r2SCAN+D3(BJ) gives a neutral Ta antisite on the Mo site in TaMoS₂Se₂ in Pmc2₁ (24 atoms per supercell, pure elements as reference) a formation energy of -0.6 eV.
HSEsol gives a sheet of Tl5InS4 in C2/m (1 layer) a calculated band gap of 1.0 eV.
r2SCAN+D4 gives Ga-site Si (4-fold site) in inverse spinel CuGa₂O₄ in Imma (substituted fraction x = 1/8) a net spin moment of the cell of 3 μB and a largest spin moment on one atom of 0.605 μB.
DFT (PBEsol) gives the (001) surface of Sr5Ca2 in C2/c (10.6 Å film) a surface energy of 0.5 J/m².
DFT (PBEsol) predicts that Au substituting for Ni in WNi4 in C2/m (1 in 24) has a density of states within about 0.4 eV of the Fermi level of 0.970 states/eV per atom.
SOGGA gives a neutral Au antisite on the Pt site in PtAu₄Ag in Cmmm (cell size N_atoms = 36) a density of states within about 0.4 eV of the Fermi level of 0.309 states/eV per atom.
r2SCAN meta-GGA predicts that AlSiP in P3m1 has a lattice constant a of 3.863 Å and a lattice constant c of 9.533 Å.
GLLB-SC predicts that CaMgC₃ in Pmn2₁ has a hole mass (harmonic mean over directions) of 1.281 m_e.
r2SCAN+D3(BJ) predicts that a neutral Te vacancy in ZrTeSe₄ in C2/m (36 atoms per supercell, pure elements as reference) (remark: doubtful: the cell, or its vacuum, may be too small for this result) has a formation energy of 1.3 eV.
HSE06 hybrid DFT predicts that CoFe₃Ni₈ in Fmmm has a calculated band gap of 0.0 eV.
r2SCAN meta-GGA predicts that Cu-site Al in H₂CuSe₂O₆ in P2₁/c (substituted fraction x = 1/4) (remark: not the ground state) has a substitution energy of -5.1 eV.
r2SCAN meta-GGA predicts that a neutral interstitial H atom in YSeF in Pnma (24 atoms per supercell, pure elements as reference) (remark: doubtful: it includes the strain energy of another functional's geometry) has a formation energy of 2.1 eV.
DFT (PBEsol) predicts that ZnCd₅B₂P₂O₁₄ in P1 (remark: doubtful) has a hole mass (harmonic mean over directions) of 2.536 m_e.
SG4 predicts that Ba-site Y in KBa₄Bi₃O in Fmmm (substituted fraction x = 1/16) (remark: doubtful: a missing or small moment may come from starting with too little spin, or none) has a calculated gap between filled and empty levels of 0.000 eV.
PET-OMat-S (machine-learned potential) gives SiC in Cmc21 a volume of 10 Å³ per atom. When SiC (Cmc21) is measured, the volume is 10.35 Å³/atom (292 K, diffraction).
r2SCAN meta-GGA predicts that Tl₂HgGeTe₄(001) in I4̄2m (10.5 Å slab) (remark: doubtful) has a work function of 5.1 eV.
MS0 predicts that LaRhBN in P4/nmm has a density of states within about 0.2 eV of the Fermi level of 0.200 states/eV per atom.
rVV10 gives Sr-site Y in SrBi₂O₄ in C2/m (substituted fraction x = 1/4) a substitution energy of -1.0 eV.
HISS predicts that RhCu₄Al₅(110) in P4/m (9.3 Å slab) (remark: doubtful: it includes the strain energy of another functional's geometry) has a surface energy of 1.6 J/m².
HSE06 hybrid DFT gives Re-site Bi in a sheet of ZrReSe₄ (substituted fraction x = 1/6) (remark: doubtful: it includes the strain energy of another functional's geometry) a substitution energy of 0.2 eV.
r2SCAN meta-GGA predicts that the (11-20) surface of InAlSe2 in R3m (3.7 Å film) has a surface energy of 0.1 J/m².
PBEsol+D3 gives Ga₂TeSe in Pnma a calculated smallest direct gap of 0.331 eV. In the lab, GaTe0.5Se0.5 (alloy, monoclinic, C2/m) shows a band gap of 1.8 eV (nanostructure, photoluminescence).
r2SCAN+rVV10 predicts that Co₂Pt₆Ni(010) in Fmmm (22.5 Å slab) has a density of states within about 0.2 eV of the Fermi level of 0.780 states/eV per atom, a spin polarisation near the Fermi level of -51.74 % and a largest spin moment on one atom of 2.267 μB.
HSE06 hybrid DFT predicts that Cu-site Cd (site 1 of 3) in Cu₃Ga₃Se₂Te₄ in C2 (substituted fraction x = 1/6) has a calculated widest gap near the Fermi level of 0.852 eV and a calculated gap between filled and empty levels of 0.000 eV.
r2SCAN meta-GGA predicts that CoCu₂Al₈ in C2/m has a shortest distance between two atoms of 2.363 Å.
HSE06 hybrid DFT predicts that the (110) surface of TiRh8 in I4/mmm (22.8 Å film) (remark: doubtful: it includes the strain energy of another functional's geometry) has a surface energy of 2.4 J/m².
MEAM (force field) gives Mn2CoFe3 in P-3m1 a bulk modulus of 173 GPa.
DFT (PBEsol) gives a neutral interstitial H atom in Ba₃Sc₂NbO₉ in P3̄m1 (cell size N_atoms = 30) a largest shift of a host atom of 0.325 Å.
HSE06 hybrid DFT gives N-site S (site 6 of 7) in In₄Ga₃N₇ in Cm (substituted fraction x = 1/21) a calculated widest gap near the Fermi level of 0.703 eV and a calculated gap between filled and empty levels of 0.000 eV.
HSE06 hybrid DFT predicts that a neutral Mg-on-Bi antisite in Mg4Bi3 in I-43d (28-atom cell, Bi-rich) (remark: doubtful: it includes the strain energy of another functional's geometry) has a formation energy of 0.7 eV.
r2SCAN meta-GGA gives CaYTeSe in R3m a volume of 28 Å³ per atom.
r2SCAN meta-GGA predicts that Sn₂Ge₂STe₃ in Cm has an onset of strong absorption (10 per μm) of 0.746 eV, a reflectance at 589 nm of 70.20 %, a refractive index at 589 nm of 4.617, an extinction coefficient at 589 nm of 5.515, a refractive index at 193 nm of 1.240 and an extinction coefficient at 193 nm of 1.964.